Ba2ZrS4 (I4/mmm)
functional: r2SCAN+D3
ΔEf: -2.25 eV atom⁻¹

AgTaO3 (silver tantalate) (R3c), based on the r2SCAN crystal structure
functional: CAM-B3LYP
theoretical band-gap energy: 6.53 eV

demicheleite-(Br) (bismuth thiobromide) (Pnma), r2SCAN+rVV10 optimized structure
functional: CAM-B3LYP
theoretical band-gap energy: 5.24 eV
experimental value: band gap 1.88 eV (SbSI type)

gamma-trigermanium tetranitride
functional: vdW-DF2
C33: 278 GPa
C44: 186 GPa
C66: 186 GPa

cubic Laves phase GdRh2
functional: B3LYP
lattice parameter a: 7.619 Å
experimental value: a = 7.514 Å (MgCu2 type, Gd-rich sample)

pyrochlore silver metaantimonate
functional: SCAN
cell volume per atom: 13.6 Å³ per atom
experimental value: volume 13.44 Å³/atom (298 K, diffraction)

CsOH (caesium hydroxide) (Cmc2_1)
functional: HSE06+D3
cell volume per atom: 17.6 Å³ per atom

Ba4Ga4SnSe12 (P-421c)
functional: vdW-DF-cx
lattice parameter a: 13.629 Å
c-axis length: 6.434 Å
experimental value: a = 13.607, c = 6.51 Å (tetragonal)

FeSi-type rhenium monosilicide
functional: B3LYP
lattice parameter a: 4.820 Å
experimental value: a = 4.774 Å (FeSi type)

wulfenite (lead molybdenum oxide)
functional: r2SCAN+D3
remark: D3 may have made this false
lattice parameter a: 5.434 Å
c-axis length: 11.989 Å
experimental value: a = 5.47, c = 12.18 Å (scheelite)

Cs2SnP2Se6 (P21/c)
functional: PBE
theoretical band-gap energy: 1.80 eV
experimental value: band gap 2.06 eV (monoclinic)

GdPt (Pnma)
functional: BEEF-vdW
magnetization M: 3.57 μB/atom
experimental value: net moment 3.35 μB/atom (at 4.2 K, from the spontaneous magnetisation)

VMoO5 (vanadyl molybdate) (P4/n)
functional: r2SCAN
ΔEf: -2.30 eV atom⁻¹

YAuGe (P6_3mc)
functional: BEEF-vdW
cell volume per atom: 21.6 Å³ per atom
experimental value: volume 20.52 Å³/atom (diffraction)

AsSeI (P2_1/c), r2SCAN+rVV10 optimized structure
functional: G0W0 from HSE06
theoretical lowest direct bandgap: 2.47 eV

Cr2N (chromium heminitride) (P-31m)
functional: PET-OMat (a learned potential that was trained on PBE), at its own relaxed structure and not DFT's
cell volume per atom: 9.6 Å³ per atom
experimental value: volume 9.97 Å³/atom (diffraction)

IrO2 (P42/mnm)
functional: r2SCANh
magnetization M: 0.28 μB/atom

AuCu3-type YPd3
functional: revPBE+D3
magnetization M: 0.00 μB/atom

OsGe2 (osmium digermanide) (C2/m)
functional: revTPSS
lattice parameter a: 9.009 Å
b: 3.069 Å
c-axis length: 7.659 Å
beta: 119.13 °

orthorhombic iron disilicide
functional: PBE
magnetization M: 0.00 μB/atom

B2 ScAg (Pm-3m)
functional: vdW-DF2
ΔEf: -0.29 eV atom⁻¹
experimental value: formation enthalpy -52.5 kJ/mol

Ba2BiFeS5 (Pnma)
functional: RPBE
cell volume per atom: 29.1 Å³ per atom
experimental value: volume 26.52 Å³/atom (293 K, diffraction)

NaMnF3 (Pnma)
functional: PBE
theoretical lowest direct bandgap: 2.39 eV

copper(II) aluminate spinel
functional: r2SCANh
lattice parameter a: 8.060 Å
experimental value: a = 8.079 Å (spinel, single crystal, synthetic, single-crystal XRD)

zirconium tin carbide MAX phase
functional: r2SCAN+D4
cell volume per atom: 18.0 Å³ per atom

Rb3Ta2AsS11 (Cc), r2SCAN+rVV10 optimized structure
functional: HSE06 with spin-orbit coupling
theoretical band-gap energy: 2.75 eV
experimental value: optical gap 2.21 eV (powder, electronic absorption spectroscopy)

Pd3P2S8 (palladium thiophosphate) (P-3m1)
functional: r2SCAN+rVV10
cell volume per atom: 22.9 Å³ per atom
experimental value: volume 22.54 Å³/atom (diffraction)

Sc3CrO6 (R-3)
functional: r2SCAN0
remark: in its own antiferromagnetic order
magnetization M: 0.00 μB/atom

T′-neodymium copper oxide (I4/mmm)
functional: rVV10
ΔEf: -2.76 eV atom⁻¹

A15 triniobium germanide
functional: BLYP
longitudinal sound velocity: 5.11 km s⁻¹
transverse sound velocity: 2.26 km s⁻¹
Debye temperature TD: 290 K
experimental value: longitudinal speed of sound 5.78 km/s (300 K), transverse speed of sound 2.9 km/s (300 K), Debye temperature 302 K (calorimetric, crystalline, low-temperature limit)

CaC2-type lutetium dicarbide, based on the r2SCAN crystal structure
functional: RPA
cohesive energy (Ec): 6.31 eV atom⁻¹

CsSc(SeO3)2 (Pnma)
functional: B3LYP
remark: it relaxed far from the starting structure
lattice parameter a: 18.115 Å
b: 5.673 Å
c-axis length: 7.279 Å
experimental value: a = 17.48, b = 5.604, c = 6.992 Å (298 K, diffraction, on the paper's own axes)